Al3P2As (P3m1) by LDA => total (electronic + ionic) dielectric constant 10.8
MoSSe, sheet, +1.5% biaxial strain in its plane by PET-OMat-S (machine-learned potential) => strain energy 5.834 meV/atom, average in-plane stress (tensile positive) 2.000 N/m
Al3GaN4 (P3m1), +3% biaxial strain in (0001), no Poisson relaxation by GGA-PBEsol => directional harmonic mean hole mass ⟨1/m_h*⟩⁻¹ 0.650 m_e, strain energy 28.08 meV/atom, direction-averaged in-plane stress σ_ip (positive for tension) 13.32 GPa
Sn2GeSi3N8 (C2), +1.6% biaxial strain in (001), no Poisson relaxation by PET-OMat-S (machine-learned potential) => strain energy 8.259 meV/atom, direction-averaged in-plane stress σ_ip (positive for tension) 6.827 GPa
AlIn2Sc2N5 (C2/m), uniaxial [010] strain of +1.5%, laterally clamped by CHGNet 0.3.0 (machine-learned potential) => strain energy 1.907 meV/atom, σ_uniaxial (tensile > 0) 3.352 GPa
Ta2HfN3 (P2/m) by r²SCAN => electronic DOS in a window of about ±0.4 eV centered on the Fermi energy 0.343 states/eV per atom
Zn2SeTe (P3m1) by Stillinger-Weber (force field) => C44 28.31 GPa
YbC6 (P63/mmc), (0001) biaxial strain, ε = -2.25% by r²SCAN => average volume per atom 10.0 Å^3/atom
Cs2CaH2Cl2 (P4/mmm) by LDA => directional harmonic mean hole mass ⟨1/m_h*⟩⁻¹ 2.109 m_e
NiRuSi2 (P21) by SevenNet-l3i5 (machine-learned potential) => average volume per atom 12.4 Å^3/atom
MoNbN2 (R-3m) by GGA-PBE (remark: without LO-TO splitting) => highest-frequency Γ mode without LO–TO splitting 523 cm^-1
TiCsBr3 (P63/mmc) by PET-OMat-S (machine-learned potential) => average volume per atom 33.4 Å^3/atom; vs measured: volume = 32.27 Å³/atom (diffraction)
VTiO4 (Pmc21), (001) biaxial strain, ε = -1% by MACE-MPA-0 (machine-learned potential) => average volume per atom 16.4 Å^3/atom
AlGaInAs3 (Imm2), uniaxial [010] strain of -1.5%, laterally clamped by GGA-PBE => mean NN distance 2.513 Å, shortest In–neighbor distance in the first coordination shell 2.622 Å, distance from In to its farthest first-shell neighbor 2.634 Å
Ni8PtCoFe2 (Amm2), ε_[001] = -1.2%, uniaxial by PET-OMat-S (machine-learned potential) => average volume per atom 11.3 Å^3/atom
WMoS2Se2 (P-6m2) by r²SCAN => directional harmonic mean hole mass ⟨1/m_h*⟩⁻¹ 0.718 m_e